Simulation summary

## orthorhombic Hf2ZrTiO8 in C222, orthorhombic, +1.5% (001) biaxial strain
PET-MAD-S 1.6+D3(BJ) (machine-learned potential) results
volume per atom: 13.5 Å³/atom

## delafossite CuAlO2 in R-3m
PBE results
volume per atom: 10.3 Å³/atom
measured: volume = 10.04 Å³/atom (diffraction)

## trigonal LaTiO3 in P3m1, trigonal
PBE results
volume per atom: 13.5 Å³/atom
measured: LaTiO3 (Pm-3m): volume = 12.05 Å³/atom (diffraction)

## tetragonal Li2VSe2 in P-4m2, tetragonal, ferromagnetic (110) planes stacked antiferromagnetically
PBEsol results
volume per atom: 20.2 Å³/atom

## monoclinic Co2Ni2SiGe3 in Pm, monoclinic, +1.6% (001) biaxial strain
SevenNet-l3i5 (machine-learned potential) results
volume per atom: 13.1 Å³/atom

## In3GaN4 in P3m1, -1% biaxial strain in the (0001) plane
PET-OMat-S (machine-learned potential) results
volume per atom: 14.8 Å³/atom

## monoclinic GeSi3O8 in C2, monoclinic, -0.5% uniaxial strain parallel to [010]
rigid-ion Morse (force field) results
volume per atom: 14.4 Å³/atom

## cubic double perovskite Ba2CaOsO6
PBEsol results
remark: not the ground state
volume per atom: 14.4 Å³/atom
measured: volume = 14.60 Å³/atom (diffraction)